Calculated properties

Formula, Symmetry, Case, Method, Remark, Result, measured
In2C3N6, R32, -, HSE06 hybrid DFT, -, volume 14.4 Å³/atom, -
KSmSe₂ (potassium samarium selenide), "R-3m, rhombohedral", 1 GPa, DFT (PBEsol), -, net moment 1.25 μB/atom, -
ordered Cd₀.₅Hg₀.₅Te, "I-42d, tetragonal", -, DFT (PBEsol), doubtful: two programs disagree under PBEsol, mean lattice thermal conductivity at 300 K 1.783 W/(m K); lattice thermal conductivity across the c axis at 300 K 1.831 W/(m K); mean lattice thermal conductivity at 300 K with a single isotope of each element 1.789 W/(m K), -
Mn₂SnS₄ (manganese tin sulfide), "Cmmm, orthorhombic", -, DFT (PBEsol), -, lowest optical phonon at the zone centre (negative if imaginary) 69.65 cm⁻¹, -
Al₆As₅Sb, "P3m1, trigonal", +3% (0001) biaxial strain, DFT (PBEsol), -, lowest optical phonon at the zone centre (negative if imaginary) 40.38 cm⁻¹; mean lattice thermal conductivity at 300 K 32.18 W/(m K); lattice thermal conductivity across the c axis at 300 K 39.17 W/(m K); mean lattice thermal conductivity at 300 K with a single isotope of each element 32.38 W/(m K), -
cubic LaFeO₃, -, -, CHGNet 0.3.0 (machine-learned potential), without LO-TO splitting, top optical phonon 528 cm-1, "LaFeO3 (Pnma): highest zone-centre phonon 642 cm⁻¹ (at 80 K, by Raman scattering, on a powder)"
BaPtInSn2, Imm2, -, rev-vdW-DF2, without LO-TO splitting, top optical phonon 166 cm-1, -
Zr3CoNi2Zn3, P-62m, -, DFT (PBEsol), -, net moment 0.03 μB/atom, -